Simulation summary

formula & symmetry & system & measured & theory & remark & result \\
\hline
Cu$_6$CaSb$_4$ & P3, trigonal & neutral interstitial Sb ($\mathrm{Sb_{i}}$), relative to the pure elements, supercell of 33 atoms & - & r2SCAN meta-GGA & - & ΔE$_f$ 2.4 eV \\
InZr$_2$C & R-3m, rhombohedral & - & - & r2SCAN+SOC & - & electronic density of states near the Fermi level (within about 0.4 eV) 0.315 states/eV per atom \\
Fe$_4$Mn$_3$ (101) surface & I4/mmm, tetragonal & 8.2 Å slab & - & r2SCAN meta-GGA & - & theoretical E$_{gap}$ 0.0 eV \\
FeWO4Cl & P4/nmm & - & - & r2SCAN+rVV10 & not the ground state & hole conductivity effective mass (directional harmonic mean) 2.888 m₀; maximum local spin moment 3.978 Bohr magnetons \\
Al$_2$HfSc$_4$ (10-11) surface & R-3m, rhombohedral & 4.1 Å slab & - & HSE06 hybrid DFT & doubtful: it includes the strain energy of another functional's geometry & specific surface energy 1.6 J/m² \\
Al$_7$Zn$_2$Y$_3$ & C2/m, monoclinic & substitutional Ti on the Y site ($\mathrm{Ti_{Y}}$) (16-fold site), 1 out of 9 & - & DFT (PBEsol) & - & electronic density of states near the Fermi level (within about 0.4 eV) 0.408 states/eV per atom \\
Hf6VAs2 & P31m & Nb substituting for Hf (12-fold site), 1 in 18 & - & HSE06 hybrid DFT & - & electronic density of states near the Fermi level (within about 0.4 eV) 0.513 states/eV per atom \\
MgSr$_2$TeO$_6$ & C2/m, monoclinic & substitutional Lu on the Sr site ($\mathrm{Lu_{Sr}}$), 1 out of 6 & - & r2SCAN meta-GGA & - & lattice parameter a 9.721 angstrom; b lattice parameter 5.615 angstrom; cell length c 5.633 angstrom; average distance from the dopant site to its 12 nearest neighbors 2.757 angstrom; change in average atomic volume 0.800 % \\
RuCuAl2 & Fm-3m & (110) surface, 8.4 Å film & - & BEEF-vdW & doubtful: it includes the strain energy of another functional's geometry & specific surface energy 1.4 J/m² \\
ordered Hf$_{0.5}$Ti$_{0.5}$Br$_3$ & P-31m, trigonal & - & - & SCAN & - & electronic density of states near the Fermi level (within about 0.4 eV) 0.417 states/eV per atom; spin polarisation in the vicinity of the Fermi level 68.54 % \\
Zn$_3$BeSe$_2$S$_2$ & Cmm2, orthorhombic & - & - & r2SCAN meta-GGA & - & formation energy from the elements -0.9 eV per atom \\
SnCd$_2$Br$_6$ & C2/m, monoclinic & neutral Sn vacancy ($\mathrm{V_{Sn}}$), relative to the pure elements, supercell of 36 atoms & - & DFT-LDA & doubtful: it includes the strain energy of another functional's geometry & ΔE$_f$ 2.7 eV \\
AlHf$_2$N (11-20) surface & R-3m, rhombohedral & 4.7 Å slab & - & HSE06 hybrid DFT & - & theoretical E$_{gap}$ 0.0 eV \\
Mg3PdGa & Pmmn & - & - & r2SCAN meta-GGA & - & electronic density of states near the Fermi level (within about 0.4 eV) 0.340 states/eV per atom \\
fluorite-type PtAl2 & Fm-3m & - & volume = 17.20 Å³/atom (diffraction) & DFT (PBEsol) & - & atomic volume 17 Å^3/atom \\
Cr$_2$Sr$_3$O$_8$ (100) surface & C2, monoclinic & 4.3 Å slab & - & DFT (PBEsol) & - & maximum local spin moment 0.737 Bohr magnetons \\
RhAsS (110) surface & P2$_1$3, cubic & 4.1 Å slab & bulk RhAsS (phase not stated): band gap = 1.2 eV & HSEsol & - & theoretical E$_{gap}$ 0.6 eV \\
Li7TaO6 & R3 & Sn substituting for Li (site 1 of 3), 1 in 14 & - & DFT-LDA & doubtful: it includes the strain energy of another functional's geometry & substitution energy E$_{sub}$ 5.8 eV \\
MnIr2Al3 & P4/mmm & (101) surface, 11.2 Å film & - & HSE12 & - & work function 4.2 eV \\
KMnTe2 & I-4m2 & - & - & DFT (PBEsol) & - & electronic density of states near the Fermi level (within about 0.2 eV) 0.387 states/eV per atom; Fermi velocity averaged over the Fermi surface 4.182 10⁵ m/s; spin polarisation in the vicinity of the Fermi level 99.92 %; maximum local spin moment 3.817 Bohr magnetons \\
AuGeP$_2$ (110) surface & I-42d, tetragonal & 7.8 Å slab & - & r2SCAN+SOC & - & E$_{vac}$ − E$_{VBM}$ 5.3 eV \\
beta-molybdenum diboride & R-3m, rhombohedral & substitutional Br on the B site ($\mathrm{Br_{B}}$) (site 1 of 2), 1 out of 16 & - & r2SCAN+SOC & - & electronic density of states near the Fermi level (within about 0.4 eV) 0.268 states/eV per atom \\
InAl2P3 & P3m1 & neutral P vacancy (site 4 of 6), 48-atom cell, from the pure elements & - & r2SCAN meta-GGA & doubtful & ΔE$_f$ 2.7 eV \\
NiRhY$_3$ (010) surface & P2$_1$/m, monoclinic & 7.9 Å slab & - & DFT-LDA & - & electronic density of states near the Fermi level (within about 0.2 eV) 0.878 states/eV per atom \\
BaSr3IrS6 & R-3c & - & - & r2SCAN meta-GGA & - & calculated density 4.773 g/cc; mean nearest-neighbour distance 2.654 angstrom; lattice parameter a 11.35 angstrom; cell length c 14.68 angstrom; mean bond length at the Ba site for 6-fold coordination 3.050 angstrom; mean bond length at the Sr site for 6-fold coordination 3.050 angstrom \\
bismuth cuprate (Bi$_2$CuO$_4$) & I4/mmm, tetragonal & - & - & r2SCAN meta-GGA & - & electronic density of states near the Fermi level (within about 0.2 eV) 0.127 states/eV per atom \\
MoTiTe$_4$ & P-3m1, trigonal & substitutional I on the Te site ($\mathrm{I_{Te}}$) (site 1 of 4), 1 out of 24 & - & DFT-LDA & doubtful: it includes the strain energy of another functional's geometry & substitution energy E$_{sub}$ -0.9 eV \\
Y2ZrInC & P4/mmm & Cd substituting for In, 1 in 6 & - & MVS & - & electronic density of states near the Fermi level (within about 0.4 eV) 0.399 states/eV per atom \\
Nb$_2$TiPtS$_8$ & P3m1, trigonal & - & - & r2SCAN+D3(BJ) & - & lattice parameter a 3.425 angstrom; cell length c 22.78 angstrom \\
Nb2Zn3Ga & R-3m & neutral Ga-on-Nb antisite, 24-atom cell, from the pure elements & - & rMS-RPBEl & doubtful: it includes the strain energy of another functional's geometry & ΔE$_f$ 1.8 eV \\
Al$_2$Pt$_3$ (10-11) surface & P6$_3$/mmc, hexagonal & 8.8 Å slab & - & HSE06 hybrid DFT & - & work function 4.8 eV \\
V12Cr2FeRu & I4/mmm & - & - & r2SCAN meta-GGA & - & electronic density of states near the Fermi level (within about 0.4 eV) 1.066 states/eV per atom; ΔE$_{mix}$ vs. P4/mmm V$_6$CrRu and P4/mmm V$_6$CrFe 1.887 meV per atom \\